r2SCAN predicts that AgInSe2 (P3m1, trigonal) has a density of states within about 0.2 eV of the Fermi level of 0.163 states/eV per atom, a mean Fermi velocity of 2.671 10⁵ m/s and an energy relative to the I-42d structure of 92.74 meV/atom.
MS-PBEl predicts that NbVNi2 (Imma, orthorhombic) has a formation energy of -0.13 eV/atom.
PBEsol gives RbAlSi (P63/mmc) (remark: doubtful: two programs disagree under PBEsol) a mean lattice thermal conductivity at 300 K of 6.727 W/(m K), a lattice thermal conductivity across the c axis at 300 K of 9.247 W/(m K), a lattice thermal conductivity along the c axis at 300 K of 1.689 W/(m K) and a mean lattice thermal conductivity at 300 K with a single isotope of each element of 6.784 W/(m K).
PBEsol0 gives CaC2-type BaO2 ([001], [110] shear strain component = +1.2%) a calculated smallest direct gap of 4.440 eV.
PBEsol predicts that SnHg5Se5Te (P3m1) has a density of states within about 0.4 eV of the Fermi level of 0.330 states/eV per atom, a shear modulus (Hill average) of 18.50 GPa, a Young's modulus (Hill average) of 50.76 GPa, an elastic constant C11 of 88.61 GPa, an elastic constant C12 of 56.81 GPa and an elastic constant C13 of 53.43 GPa.
r2SCAN predicts that Cs2AgAs (Cmcm) has a formation energy of -0.49 eV/atom.
r2SCAN predicts that CdO (Fm-3m, cubic) (biaxial ε∥ = +0.8%, (001) plane) (remark: without LO-TO splitting) has a highest zone-center phonon of 287 cm-1. Measurements on unstrained CdO (rocksalt, Fm-3m) find a highest zone-centre phonon of 262 cm⁻¹ (infrared measurements).
r2SCAN predicts that Zn2GaAl (C2/m) (at 8 GPa) has a volume of 14.3 Å³/atom.